Calculated properties

monoclinic AsB4Sb3 [Cm, No. 8], at 0.5 GPa; r2SCAN meta-GGA; volume: 16.9 Å³/atom
cubic SrZrO3 [Pm-3m]; TPSS; volume: 14.4 Å³/atom; vs expt.: SrZrO3 (Pnma): volume = 13.79 Å³/atom (diffraction)
SrSiAs [R3]; PET-OMAD-S (machine-learned potential); volume: 25.0 Å³/atom
orthorhombic CN2Ta3 [Imm2, No. 44]; DFT (PBEsol); volume: 11.5 Å³/atom
tetragonal ScNbO4 (scandium niobate) [P-4m2, No. 115], at 20 GPa; PET-OMat-S (machine-learned potential); volume: 10.0 Å³/atom
tetragonal LiMgP [P4/nmm, No. 129]; DFT (PBE); volume: 18.9 Å³/atom
orthorhombic AuF8Rb2V [Immm, No. 71]; PBE+U; volume: 18.4 Å³/atom
Hf2ZrCN2 [C2]; SevenNet-0 (machine-learned potential); volume: 12.2 Å³/atom
trigonal Li2Na2Se3Te [P3m1, No. 156], at 0.5 GPa; PET-MAD-S 1.6 (machine-learned potential); volume: 23.3 Å³/atom
rhombohedral AlGaO3 [R-3, No. 148], at 8 GPa; DFT (PBE); volume: 9.1 Å³/atom
monoclinic Cd3In2O8Si [Cm, No. 8], +2% biaxial strain in the (100) plane; MACE-MPA-0 (machine-learned potential); volume: 14.0 Å³/atom
MoSSe [P3m1]; PET-OMat-S+D3(BJ) (machine-learned potential); volume: 18.5 Å³/atom
rhombohedral Cd5SSe2Te2 [R3m, No. 160]; PET-OMat-S (machine-learned potential); volume: 25.7 Å³/atom
diamond-cubic germanium [Fd-3m, No. 227]; revPBE; volume: 24.4 Å³/atom; vs expt.: volume = 22.64 Å³/atom (298 K, diffraction)
monoclinic BiLi2S4Y [C2/m, No. 12]; vdW-DF; volume: 22.2 Å³/atom
MgNiO2 [C2/m], -0.75% biaxial strain in the (001) plane; rigid-ion Morse (force field); volume: 9.3 Å³/atom
Ti3InN [Pm-3m], +1.5% uniaxial strain along [110]; r2SCAN meta-GGA; volume: 14.7 Å³/atom
Au4CoIn2Sn [Pmm2]; r2SCAN meta-GGA; volume: 19.7 Å³/atom
ScAlAs2 [P3m1]; r2SCAN meta-GGA; volume: 25.7 Å³/atom
rhombohedral Al3O6Y [R3, No. 146]; MACE-MPA-0 (machine-learned potential); volume: 9.9 Å³/atom
Janus SSeSn [P3m1, No. 156]; r2SCAN+D3(BJ)-ATM; volume: 24.9 Å³/atom
orthorhombic GeO6Si2 [C222, No. 21]; PET-OMAD-S+D3(BJ) (machine-learned potential); volume: 14.5 Å³/atom
monoclinic B5InP6 [Cm, No. 8]; PET-OMAD-S (machine-learned potential); volume: 13.4 Å³/atom
trigonal Hg2MgS3 [P3m1, No. 156]; r2SCAN meta-GGA; volume: 25.1 Å³/atom
triclinic GeHfO8Zr2 [P1, No. 1], +1.5% uniaxial strain along [100]; DFT (PBE); volume: 11.6 Å³/atom
orthorhombic Al4AsP3 [Amm2, No. 38]; r2SCAN meta-GGA; volume: 21.1 Å³/atom
cubic Cl6CsPtRb [F-43m, No. 216], at 3 GPa; DFT (PBE); volume: 26.2 Å³/atom
InAlP2 [P-6m2]; PET-OMat-S (machine-learned potential); volume: 22.7 Å³/atom
orthorhombic Ta2O5 (tantalum(V) oxide) [Pmm2, No. 25], -2% biaxial strain in the (001) plane; r2SCAN meta-GGA; volume: 12.1 Å³/atom; vs expt.: unstrained Ta2O5 (Pmmm): volume = 12.73 Å³/atom (diffraction)
Zn4S3Se [P3m1]; DFT (PBE); volume: 21.2 Å³/atom
orthorhombic germanium monosulfide [Pnma, No. 62]; DFT-LDA; volume: 19.1 Å³/atom; vs expt.: volume = 20.54 Å³/atom (diffraction)
orthorhombic Au2P2Pb [Cmcm, No. 63]; DFT (PBE); volume: 21.7 Å³/atom; vs expt.: volume = 20.64 Å³/atom (diffraction)